Simulation summary

Al5Ir2Co2Rh (P4/mmm, tetragonal), with the lattice vectors of RhCo2Ni2Al5 by HSE06 hybrid DFT => magnetization M 0.13 Bohr magnetons per atom
Cr2ScGe2 (I4/mmm, tetragonal), (001) biaxial strain, ε = -1.5% by DFT-LDA => magnetization M 0.00 Bohr magnetons per atom
Rh3Co5 (I-4m2) by r2SCAN meta-GGA => magnetization M 1.61 Bohr magnetons per atom
ordered Co2Si0.5Ge0.5 (Pmn21, orthorhombic) by TASK => magnetization M 0.53 Bohr magnetons per atom
VNbO4 (Pmn21, orthorhombic) by HSE06 hybrid DFT => magnetization M 0.33 Bohr magnetons per atom
PdPt6Fe (Pmm2, orthorhombic) by optB88-vdW => magnetization M 0.56 Bohr magnetons per atom
CrMgF5 (C2/c, monoclinic), 90° spiral spin structure by HSE06 hybrid DFT => magnetization M 0.00 Bohr magnetons per atom
CuAgCo2 (R-3m, rhombohedral), up-down-up-down spin configuration by DFT (PBEsol) => magnetization M 0.00 Bohr magnetons per atom
Al10WTi (P312, trigonal), (0001) plane strained biaxially by +1.5%, remaining dimensions unchanged by r2SCAN meta-GGA (remark: doubtful) => magnetization M 0.10 Bohr magnetons per atom
GaMnCu2 (Fm-3m, cubic), ++−− spin pattern by MS-B86bl => magnetization M 0.00 Bohr magnetons per atom
GaFeMnV (P-43m, cubic) by DFT-LDA (remark: doubtful: the result may owe much to the strain of another method's geometry) => magnetization M 0.24 Bohr magnetons per atom [measured: GaFeMnV (alloy, disordered L2_1-type Heusler, Fe/Mn mixed 50:50, Fm-3m): saturation moment per atom 0.23 μB (5 K, isothermal magnetization)]
Ru7Ge3Si (P-6m2, hexagonal) by DFT (PBEsol) => magnetization M 0.12 Bohr magnetons per atom
monoclinic nickel tungsten oxide by SCAN => magnetization M 0.33 Bohr magnetons per atom
Pd11Mn (Immm, orthorhombic), (001) plane strained biaxially by +1.6%, remaining dimensions unchanged by DFT (PBEsol) (remark: not the ground state) => magnetization M 0.44 Bohr magnetons per atom
CoTiGe (P-62m, hexagonal) by r2SCAN meta-GGA (remark: doubtful: it relaxed to a cell whose proportions differ from the given one's by over 8%) => magnetization M 0.52 Bohr magnetons per atom
Hf2VSeS5 (Cm, monoclinic) by TM => magnetization M 0.11 Bohr magnetons per atom